Computed values

* FeTeO3F in P21/c: HSE12s (remark: not the ground state) magnetization M 0.83 μB/atom
* AlInP2(110) surface in I-42d, slab thickness = 8.0 Å: DFT-HSE06 theoretical band gap 2.20 eV; vs expt.: Al0.5In0.5P (alloy, F-43m): smallest direct gap = 2.69 eV (film, 5 K)
* PdTiSi(10-10) surface in P-62m, slab thickness = 9.2 Å: r²SCAN+SOC work function 4.43 eV
* caesium uranate (Cs2UO4) in I4/mmm, (100) facet, slab thickness = 6.6 Å: HSEsol E_vac − E_VBM 3.98 eV
* Cs4Cu2SbBi in Amm2, Mg_Cu defect, 1-in-8 replacement: r²SCAN+rVV10 (remark: doubtful) energy of substitution 0.19 eV
* Ga2Pt2SrBa(11-20) surface in P-3m1, slab thickness = 8.7 Å: DFT-PBEsol work function 3.27 eV
* Zn4Hg2S2Te3Se in Cm: MACE-MPA-0 (machine-learned potential) mean atomic volume 27.8 Å3/atom
* PbSbO2I in Cmcm, (100) surface, 11.5 Å film: BEEF-vdW E_vac − E_CBM 4.72 eV
* Ru2Ca2O7 in I41/amd, Gd_Ca defect, 1-in-8 replacement: DFT-PBEsol energy of substitution -2.89 eV
* fcc Ir in Fm-3m, (311) surface, 10.4 Å film: DFT-r2SCAN surface energy γ 3.14 J m⁻²
* FrNa2AsS4 in I-42m, (100) surface, 14.4 Å film: DFT-HSE06 avg. NN distance rNN 2.495 angstrom, distance between the top and bottom atomic planes of the slab 13.36 angstrom, shortest interatomic contact 2.146 angstrom
* SnBaS3(001) surface in Pnma, slab thickness = 21.8 Å: DFT (LDA) theoretical Eg^dir 0.837 eV
* HfFe2F8 in I-42m: DFT-PBEsol magnetization M 0.73 μB/atom
* Mo4WNb(010) surface in Cmm2, slab thickness = 8.9 Å: r²SCAN+SOC DOS within ~0.2 eV of EF 0.780 states/eV per atom
* hafnium monosulfide (HfS) in I41md, (110) facet, slab thickness = 17.9 Å: HISS (remark: doubtful: it includes the strain energy of another functional's geometry) surface energy γ 1.81 J m⁻²
* Cd2BeO3 in Cmc21, Zn_Cd defect, 1-in-16 replacement: DFT-HSE06 energy of substitution -0.85 eV
* NbHf2Sc3N6 in C2/m: SevenNet-l3i5 (machine-learned potential) (remark: without LO-TO splitting) ω_max(Γ) 559 cm-1
* Cu5Pt2Ge in Pbam, Ag_Pt defect, 1-in-8 replacement: DFT-HSE06 DOS within ~0.4 eV of EF 0.249 states/eV per atom
* FeNi5Pt8In2 in Fmmm: DFT-HSE06 theoretical band gap 0.00 eV
* NbO2F in Imma: DFT-PBEsol mean atomic volume 15.1 Å3/atom
* NiHf2AsP in P63/mmc: DFT-HSE06 theoretical band gap 0.00 eV
* PdCoLaP2(110) surface in P4/nmm, slab thickness = 6.2 Å: r²SCAN+rVV10 surface energy γ 1.57 J m⁻²
* Sn2Ge3Te5(010) surface in Cm, slab thickness = 4.3 Å: PET-MAD-S 1.6 (machine-learned potential) surface energy γ 0.20 J m⁻²
* AlCoGe(100) surface in P4/nmm, slab thickness = 9.7 Å: optB86b-vdW (remark: doubtful: the differences between the cells may be largely numerical noise or rounding) work function 4.89 eV